Computed values

Y₅Ge₂Sb₂ [Cmce]; r²SCAN+rVV10; cell volume per atom: 26.2 Å³ per atom
CuInF5 [C2/c]; r²SCAN+U; cell volume per atom: 13.3 Å³ per atom
Pb3(SeO3)2I2 [C2/c]; DFT-r2SCAN; cell volume per atom: 22.0 Å³ per atom
Ca3Zn9Ga2 [Immm]; DFT-r2SCAN; cell volume per atom: 18.3 Å³ per atom
ZnInAlS4 [I-4]; DFT-r2SCAN; cell volume per atom: 22.4 Å³ per atom
K3In2As3 [Cmce]; r²SCAN+rVV10; cell volume per atom: 30.8 Å³ per atom [observed: volume = 31.15 Å³/atom (diffraction)]
Ca₂Zn₄GeSi₃ [P4̄m2]; DFT-r2SCAN; cell volume per atom: 18.2 Å³ per atom
LiTl₂ScCl₆ [Fm3̄m]; r²SCAN+rVV10; cell volume per atom: 24.4 Å³ per atom
Sc₄Nb₂N₃S₃ [C2/c]; DFT-r2SCAN; cell volume per atom: 13.9 Å³ per atom
Sc₄In₅Al₂ [P2/m]; DFT-r2SCAN; cell volume per atom: 21.5 Å³ per atom
SrMg₈Ir₄ [I4/mmm]; DFT-r2SCAN; cell volume per atom: 18.6 Å³ per atom
K₂Te₃ [Pnma]; r²SCAN+rVV10; cell volume per atom: 36.8 Å³ per atom [observed: volume = 37.70 Å³/atom (diffraction)]
OsO₂F₃ [Pc]; r²SCAN+rVV10; cell volume per atom: 12.8 Å³ per atom [observed: volume = 13.50 Å³/atom (133 K, diffraction)]
Ba6Ni7F26 [Immm]; r²SCAN+U; cell volume per atom: 13.8 Å³ per atom
SrCoO₃ [Pna2₁]; r²SCAN+U; cell volume per atom: 12.2 Å³ per atom [observed: SrCoO3 (Pm-3m): volume = 11.23 Å³/atom (diffraction)]
Cs₂Pr₂ZrSe₆ [C2/m]; r²SCAN+rVV10; cell volume per atom: 35.1 Å³ per atom
RbCaUCl₆ [P3̄1c]; r²SCAN+U; cell volume per atom: 35.2 Å³ per atom
TiW₂ [Fmmm]; DFT-r2SCAN; cell volume per atom: 16.0 Å³ per atom
La₂Ir₃ZnSn₄ [P4̄m2]; DFT-r2SCAN; cell volume per atom: 22.3 Å³ per atom
Fe₅Ni₅Ir₂ [C2/m]; DFT-r2SCAN; cell volume per atom: 11.9 Å³ per atom
Y₂Cu₃Au [Fmmm]; DFT-r2SCAN; cell volume per atom: 19.1 Å³ per atom
Ti₂CrB₂ [P4/mbm]; DFT-r2SCAN; cell volume per atom: 10.8 Å³ per atom
EuIrGa₂ [Cmcm]; DFT-r2SCAN; cell volume per atom: 20.0 Å³ per atom
YbSi₃ [I4/mmm]; DFT-r2SCAN; cell volume per atom: 17.0 Å³ per atom [observed: volume = 17.10 Å³/atom (293 K, diffraction)]